Computed values

[BEEF-vdW] In3AlP4 (space group R-3m), 6 GPa: mean atomic volume = 18.8 Å3/atom
[DFT-PBEsol] BaGe3Te4 (space group Pm), -0.75% biaxial strain parallel to (100) (remark: doubtful: it relaxed to a cell whose proportions differ from the given one's by over 8%): mean atomic volume = 29.8 Å3/atom
[r²SCAN+D3(BJ)] YLu3Cu4C4 (space group Amm2): mean atomic volume = 14.8 Å3/atom
[DFT-PBEsol] Ca8Cu (space group Fm-3m): mean atomic volume = 37.7 Å3/atom
[DFT-PBEsol] Ti8Co3Cu (space group C222): mean atomic volume = 14.4 Å3/atom
[DFT-r2SCAN] Nb2MnFeIr2Al2 (space group P-4m2), -0.75% biaxial strain in the (001) plane: mean atomic volume = 14.1 Å3/atom
[MS1] Ag7In (space group Fm-3m): mean atomic volume = 17.5 Å3/atom
[DFT-r2SCAN] ReNiSn (space group P-43m), 20 GPa: mean atomic volume = 15.3 Å3/atom
[DFT-r2SCAN] Cu2O (space group Imma): mean atomic volume = 13.0 Å3/atom [experimental value: Cu2O (Pn-3m): volume 12.96 Å³/atom (diffraction)]
[rVV10] YBrClI (space group P-1), ε_[010] = +1%, uniaxial: mean atomic volume = 30.6 Å3/atom
[DFT-r2SCAN] SrNiPdSi (space group P-3m1): mean atomic volume = 19.8 Å3/atom
[DFT-r2SCAN] BaCa3Sn2Sb4 (space group C2), 1 GPa: mean atomic volume = 30.7 Å3/atom